Calculated properties

| formula | symmetry | case | expt. | functional | volume per atom [Å3/atom] |
|---|---|---|---|---|---|
| AlGa5P5As | #156 | - | - | GFN1-xTB (tight binding) | 22.5 |
| Mg2GeO4 | #122 | - | Mg2GeO4 (Fd-3m): volume = 10.01 Å³/atom (diffraction) | DFT (r2SCAN) | 12.1 |
| Au4GeSb3 | #221 | - | - | PET-OMAD-S (machine-learned potential) | 21.9 |
| SiSeS | P-4m2 | - | - | r²SCAN+D3(BJ) | 22.5 |
| ThBi | Pm-3m | - | - | optB86b-vdW | 30.0 |
| Ni7Pt | #187 | uniaxial [11-20] strain of +1.5% | - | DFT-PBEsol | 11.2 |
| rhombohedral AlLaO3 | - | (10-10)-plane biaxial strain: +1% | unstrained AlLaO3 (R-3c): volume = 11.05 Å³/atom (diffraction) | DFT (r2SCAN) | 11.0 |
| CrTi2N | #160 | - | - | DFT-PBEsol | 12.2 |